Calculated properties

Task: estimate the DFT-PBE result for the (10-10) surface of TaSiC2 (P6_3mc, #186) (5.6-Å-thick slab).
Answer: surface energy 1.7 J/m2

Q: What does DFT-PBEsol give for the (010) surface of Ta2O5 (Cmmm, #65) (19.5-Å-thick slab)?
A: The ionization energy is 5.6 eV.

Task: estimate the DFT-PBE result for the (11-20) surface of NiCuAl (P3m1, #156) (6.7-Å-thick slab).
Answer: work function 4.2 eV

Q: What does PBE+D3(BJ) give for a freestanding sheet of Si2AsP (Cm, #8) (2 ML)?
A: The mean electron effective mass is 0.25 m_e.

Q: What does DFT-PBEsol give for the (11-20) surface of wurtzite AlP (5.8-Å-thick slab)?
A: The electron affinity is 4.6 eV.

Task: estimate the DFT-PBEsol result for Li2O (Fm-3m, #225).
Answer: volume 8 Å³/atom
Experimentally, Li2O (Fm-3m) has a volume of 8.18 Å³/atom (diffraction).

Task: estimate the PET-OMAD-S (machine-learned potential) result for LiCuPb (P6_3/mmc, #194).
Answer: formation energy -0.1 eV/atom

Q: What does LAK give for the (010) surface of AlBN2 (Cm, #8) (8.2-Å-thick slab) (remark: doubtful: it includes the strain energy of another functional's geometry)?
A: The surface energy is 1.6 J/m2.

Task: estimate the r²SCAN+SOC result for a S_{N} center (next to 2 Nb and 4 Ta) in Ta3NbN4 (Cmm2, #35) (12.5% S doping).
Answer: calculated gap between filled and empty levels 0.000 eV

Q: What does DFT-PBE give for a W_{Ti} center in C54-TiSi2 (1 out of 12)?
A: The lattice constant a is 4.792 Å, the lattice constant b is 8.248 Å, the lattice constant c is 8.553 Å, the mean distance from the doped site to its 10 nearest neighbours is 2.685 Å and the change in volume per atom is -0.501 %.

Task: estimate the DFT-PBE result for the (10-10) surface of TiVC2 (R-3m) (5.2 Å film).
Answer: density of states within about 0.2 eV of the Fermi level 0.589 states/eV per atom

Q: What does DFT-HSE06 give for the (110) surface of zinc-blende CdTe (F-43m) (7.0 Å film)?
A: The calculated band gap is 2.2 eV.
Experimentally, bulk CdTe (F-43m) has a band gap of 1.56 eV (bulk).

Q: What does optB88-vdW give for a freestanding sheet of Ti2Cl3Br3 (Cm, #8) (2 ML)?
A: The net magnetic moment is 0.2 μB/atom.

Q: What does DFT (LDA) give for VCoSi (F-43m, #216)?
A: The formation energy is -0.6 eV/atom.

Q: What does DFT-r2SCAN give for a (010) slab of Ag2InSn (around 10 Å in thickness, indices relative to the ordered structure's axes, outermost In exchanged for Au)?
A: The work function is 4.4 eV.

Q: What does DFT-r2SCAN give for a V_{Ir}^{0} center in IrCo3Si4 (R3, #146) (32-atom host supercell, chemical potentials taken from the elemental phases)?
A: The formation energy is 1.6 eV.